Within GGA-PBE, a neutral Pt vacancy in PtSn4 in C2/c (30-atom cell) is found to have a density of electronic states g(E) within roughly 0.4 eV on either side of the Fermi level of 0.399 states/eV per atom. Within PBE0, trigonal TiSnSSe3 in No. 156 is found to have a calculated largest spacing between adjacent energy levels near the Fermi level of 1.379 eV and a calculated energy gap between occupied and unoccupied states of 1.379 eV. A two-dimensional crystal of monoclinic Mo2S3Se in No. 8 (2 layers) was studied in GLLB-SC, where its directional harmonic mean hole mass ⟨1/mh*⟩⁻¹ equals 1.263 m_e. A two-dimensional crystal of monoclinic AlVSe2Te2 in No. 6 (2 layers) was studied in PBE+D3(BJ), where its mean NN distance equals 2.551 Å, its thickness excluding van der Waals radii equals 9.665 Å and its average interlayer distance d equals 6.342 Å. rhombohedral InB2N3 in No. 167 was studied in r²SCAN, where its calculated min. direct gap equals 2.624 eV. A two-dimensional crystal of monoclinic W2MoS3Se3 in No. 8 (1 layer) was studied in PBE+D3(BJ) (remark: doubtful), where its ionization potential (IP) equals 5.5 eV. orthorhombic ScV2Ni2N5 in No. 65 was studied in MACE-MPA-0 (machine-learned potential), where its E_f equals -0.3 eV atom⁻¹. When undoped AlSb (F-43m) is measured, the band gap is 1.62 eV (300 K). Within GGA-PBE, a tellurium-on-antimony substitution (Te_Sb) in AlSb (aluminum antimonide) (12.5% Te) is found to have a calculated largest spacing between adjacent energy levels near the Fermi level of 0.713 eV and a calculated energy gap between occupied and unoccupied states of 0.000 eV. In the lab, MgCl2 (R-3m) shows a band gap of 7.5 eV (estimated from Cl K X-ray emission and absorption spectra). α-magnesium chloride was studied in WC, where its calculated min. direct gap equals 5.492 eV. A neutral selenium vacancy defect (Vac_Se) (site 1 of 3) in trigonal Mo2SSe3 in No. 156 (24-atom cell, from the pure elements) was studied in GGA-PBEsol (remark: doubtful: it includes the strain energy of another functional's geometry), where its formation energy equals 3.0 eV. Within GGA-PBEsol, a neutral oxygen interstitial (O_i) in cubic Te (tellurium) in No. 221 (32-atom cell) is found to have a density of electronic states g(E) within roughly 0.4 eV on either side of the Fermi level of 0.556 states/eV per atom. Measurements on TaSi2 (P6222) find a work function of 4.71 eV (298 K). A (001)-oriented surface of tetragonal TaSi2 (tantalum disilicide) in No. 139 (8.2 Å film) was studied in GGA-PBEsol, where its work function φ equals 4.2 eV. A neutral Sb vacancy in La4Sb3 in I-43d (28-atom cell) was studied in GGA-PBEsol, where its density of electronic states g(E) within roughly 0.4 eV on either side of the Fermi level equals 1.003 states/eV per atom. Within GGA-PBE, a tellurium-on-arsenic substitution (Te_As) in orthorhombic InAl3AsPSb2 in No. 25 (1 in 4) is found to have a calculated largest spacing between adjacent energy levels near the Fermi level of 0.412 eV and a calculated energy gap between occupied and unoccupied states of 0.000 eV. monoclinic AlIn2P2As in No. 8 was studied in MACE-MPA-0 (machine-learned potential), where its Hill shear modulus equals 30.21 GPa, its aggregate Young's modulus Y (VRH) equals 79.44 GPa, its ω_max(Γ) of the simulation cell equals 399.7 cm^-1 and its mixing energy relative to In3P2As and Al3P2As in the Cm structure equals 16.55 meV per atom. orthorhombic Ge3Si3N8 in No. 44 was studied in GGA-PBEsol, where its directional harmonic mean hole mass ⟨1/mh*⟩⁻¹ equals 0.753 m_e. Within vdW-DF-C09, In substituting for Al (next to 3 As and 1 P) in Al2PAs in P3m1 (1 in 18) (remark: doubtful: it includes the strain energy of another functional's geometry) is found to have a substitution energy E_sub of 0.9 eV. Within SevenNet-l3i5 (machine-learned potential), a neutral copper vacancy defect (Vac_Cu) in pyrite-type copper disulfide (24-atom cell, S-rich) is found to have a formation energy of 0.6 eV. Within optB88-vdW, monoclinic HfSn2Se6 in No. 12 is found to have an E_f of -0.6 eV atom⁻¹. Within LDA, neutral hafnium on the zirconium site (Hf_Zr) in trigonal Hf2ZrSe6 in No. 164 (36-atom cell) is found to have a calculated energy gap between occupied and unoccupied states of 0.102 eV. A neutral H vacancy in a sheet of Si3H (32-atom cell) was studied in LDA, where its net spin magnetisation per cell equals 1 Bohr magnetons and its max. atomic spin moment ms equals 0.209 Bohr magnetons. Within PBE+D3(BJ), a two-dimensional crystal of monoclinic HfTaSe4 in No. 10 (2 layers) is found to have a cleavage energy Ecl of 0.6 J m⁻². Within PBE+D3(BJ), the rhombohedral GaAlSb2 (11-20) surface in No. 160 (4.3 Å film) is found to have a calculated energy band gap of 1.2 eV. A copper-on-ruthenium substitution (Cu_Ru) (next to 8 Ga) in orthorhombic Ru6Ga5Al in No. 47 (16.7% Cu) was studied in r²SCAN (remark: doubtful), where its density of electronic states g(E) within roughly 0.4 eV on either side of the Fermi level equals 0.453 states/eV per atom.